Simulation summary

Cu2CdSiSSe3 (Cm) / HSE06 / volume 22 Å³ per atom
TiWCrC3 (P3m1) / N12 / volume 9 Å³ per atom
Ga3AsSb2 (P-4m2) / OFR2 / volume 26 Å³ per atom
In4GeS3 (I4/mmm), -1% uniaxial strain along [100] / PET-OMat-S (machine-learned potential) / volume 23 Å³ per atom
In3GaAl2P6 (P-4m2) / PBEsol / volume 23 Å³ per atom
tetragonal AgGaS2, (001)-plane biaxial strain: -1.5% / MS0 / volume 21 Å³ per atom [experiment: unstrained AgGaS2 (I-42d): volume = 21.15 Å³/atom (diffraction)]
Sr3P2 (C2/m) / r²SCAN / volume 33 Å³ per atom
MgO (Fm-3m), +0.5% uniaxial strain along [111] / LC-ωPBE / volume 9 Å³ per atom [experiment: unstrained MgO (Fm-3m): volume = 9.34 Å³/atom (296 K, diffraction)]
RbK2InCl4 (P2/m) / HSE06 / volume 34 Å³ per atom
Ni2SnIn (P4/mmm) / OFR2 / volume 15 Å³ per atom
AuSe (C2/m) / optB88-vdW / volume 24 Å³ per atom [experiment: volume = 23.02 Å³/atom (diffraction)]
YAgS2 (P-421m) / SCAN+rVV10 / volume 22 Å³ per atom
Ru3Zn2Ge (P2/m) / r²SCAN / volume 13 Å³ per atom
Nb2VMn3Al6 (Imm2) / HSE06 / volume 13 Å³ per atom
NaIn2Cl3 (Immm) / PBEsol / volume 28 Å³ per atom
MgSc2Ir (Fm-3m) / optB88-vdW / volume 19 Å³ per atom